Calculated properties

CABB (Fm-3m) by DFT-PBEsol (remark: without LO-TO splitting) => ω_max(Γ) 175 cm-1 [experiment: highest zone-centre phonon 175 cm⁻¹ (single crystal, Raman spectroscopy at 532 nm)]
B19 AuTi martensite, +1% isotropic strain within the (001) plane by DFT-r2SCAN => lowest ω_opt(Γ) (< 0 if imaginary) 70.74 cm-1
BiLuAgLiTe4 (P2/m) by DFT-PBEsol => formation enthalpy -0.66 eV atom⁻¹
KLaTi2O6 (Imm2) by DFT-PBEsol (remark: doubtful) => directionally averaged hole effective mass (harmonic mean) 1.882 m0
SnZnMgO4 (Imma) by PET-OMat-S+D3(BJ) (machine-learned potential) => mean atomic volume 11.7 Å3/atom
Li2BaCaSb2 (P-3m1) by DFT-HSE06 => lowest ω_opt(Γ) (< 0 if imaginary) 71.08 cm-1
AuSr2O2F (R-3m) by DFT-PBEsol => mean atomic volume 18.8 Å3/atom
Sc2Sr3O5S (P4/mmm), +1.5% isotropic strain within the (001) plane by DFT-r2SCAN => length of lattice vector a 4.130 Å, lattice parameter c 10.66 Å, ρ 4.247 g/cm^3, average nearest-neighbor distance 2.324 Å, minimum first-shell distance around S 3.360 Å, distance from sulfur to the furthest atom in its first coordination sphere 4.130 Å
CuYSi (P-62m) by PET-OMat-S (machine-learned potential) => c44 80.05 GPa, Voigt-Reuss-Hill Poisson ratio ν_VRH 0.265, longitudinal wave velocity of the polycrystalline aggregate 5.458 km s⁻¹, polycrystalline shear wave velocity 3.088 km s⁻¹, ΘD (elastic) 389.7 K
Pb3GeS3Se (R3m), lattice parameters set to Pb3SnS3Se values by DFT-r2SCAN => calculated lowest direct band-gap energy E_dir 0.838 eV
Cd2Mg2CsP3 (R-3m) by r²SCAN0 => calculated lowest direct band-gap energy E_dir 2.332 eV
AuPtRhSc (Pmmm) by SCAN => calculated energy gap 0.00 eV
Zn2AuTi (P4/mmm) by MACE-MPA-0 (machine-learned potential) => formation enthalpy -0.23 eV atom⁻¹
Al2GaP3 (R3) by GFN1-xTB (tight binding) (remark: without LO-TO splitting) => ω_max(Γ) 380 cm-1
TiAg3F7 (R3m), [11-20] axis strained by +2%, remaining dimensions unchanged by DFT-r2SCAN => elastic strain energy 1.389 meV per atom, uniaxial stress σ (positive in tension) 1.605 GPa
Cu2SnCl6 (R3), -1.5% biaxial strain in the (0001) plane by HSE06+D3(BJ) => calculated energy gap 2.40 eV